Computed values

When tetragonal MgNi6Ga [P4/mmm, tetragonal] is calculated with PBEsol, the net magnetic moment μ is 0.3 μ_B/atom.
We ran r²SCAN+U on perovskite DyVO3 and found that its compression modulus is 205 GPa.
When Ba2MnF7 [C2/c] is calculated with r²SCAN+U, the formation energy from the elements is -3.6 eV/atom.
We ran Boltzmann equation in PET-MAD, on a structure that the potential relaxed and DFT didn't on LiBa4GaSb4 [I222] (temperature: 300) and found that its κ_C/(κ_P + κ_C) at 300 K (phonon BTE, ML potential) is 7.86 %, its fraction of the scattering of heat-carrying phonons arising from four-phonon (4ph) processes at 300 K in a Boltzmann transport calculation with a machine learning interatomic potential (MLIP) is 8.0 %, its Λ at κ_cum/κ_L = 0.5 (MLP-based phonon BTE, 300 K) is 16.5 nm, its κ_L along a at 300 K (MLIP, BTE) is 0.96 W/(m K), its lattice contribution to the thermal conductivity along b at 300 K (Boltzmann transport, ML interatomic potential) is 1.13 W/(m K) and its lattice thermal conductivity κ_L in the c direction at 300 K from the phonon BTE with a machine learning interatomic potential is 1.15 W/(m K).
We ran HSEsol on cubic Tb2MgS4 [Fd-3m, cubic] (remark: 4f levels left out) and found that its computed E_g is 2.5 eV.
When ScNiAg3Bi3 [I4/mmm] is calculated with r²SCAN+rVV10, the average volume per atom is 23 Å³ per atom.
When monoclinic Y3FeNi [C2/m, monoclinic] (double counting: fixed, bands: r2scan, kelvin: 600) is calculated with r²SCAN+DMFT at 600 K with a fixed double counting, paramagnetic, the paramagnetic DMFT band gap is 0.0 eV, the largest long-lived local moment along one axis in paramagnetic DMFT is 1.01 Bohr magnetons and the largest unscreened (instantaneous) local moment along one axis within DMFT is 2.02 Bohr magnetons.
When the (001) facet of orthorhombic Ca3TbAlTi3O12 [Ibca, orthorhombic] is calculated with r2SCAN, the specific surface energy is 1.3 J m-2.
When alpha-molybdenum(VI) oxide [Pnma, orthorhombic] (treated as non-magnetic) is calculated with r2SCAN, the average volume per atom is 13 Å³ per atom. In experiments on MoO3 (Pnma), the volume is 12.69 Å³/atom (diffraction).
We ran r2SCAN on the (01-12) facet of rhombohedral Fe3AlC [R-3m, rhombohedral] and found that its specific surface energy is 2.4 J m-2.
When CsK2Si2NH4F20 [P21] (start: r²SCAN) is calculated with G0W0 from r²SCAN, the minimum direct gap from r²SCAN-based G₀W₀ is 10.56 eV and the ΔE_g (direct minus fundamental, G0W0 from r²SCAN) is 0.00 eV.
When Fe3CoAl4 [I4/mmm] is calculated with r2SCAN, the formation energy from the elements is -0.3 eV/atom.